Simulation summary

formula  space group  case  observed  method  result
orthorhombic CaVO₃  -  -  -  r2SCAN meta-GGA  ΔEf -3.02 eV per atom
Mg₂Ga₂Ti₂O₉  P-3c1  NSP calculation  -  r2SCAN+U+rVV10  crystallographic density Dx 4.73 g/cm³
Cu₂Ga₂Te₃S  C2  -  -  HSE06+D3  volume per atom 24.0 Å³ per atom
FeNi₇  P4/mmm  -  -  r2SCAN meta-GGA  site magnetic moment (max.) 3.12 μ_B; saturation magnetization 1.09 T; modulus of the electron spin polarization P(EF) 72 %; E(lowest non-FM order) − E(FM) 34 meV per magnetic atom
titanium diphosphide (210) surface  Pnma  -  -  r2SCAN meta-GGA  specific surface energy 1.10 J/m^2
cubic gallium arsenide  -  -  shear modulus = 46.6 GPa, Young's modulus = 117 GPa  r2SCAN+rVV10  shear modulus 48 GPa; Young's modulus (Y) 118 GPa
Sc₃OsC₄ (112) surface  Immm  -  -  r2SCAN meta-GGA  vacuum work function 3.62 eV
NaMo₆Se₈  R-3  -  -  DFT (PBEsol)  crystallographic density Dx 6.73 g/cm³; Fermi-level density of states 0.62 per eV per atom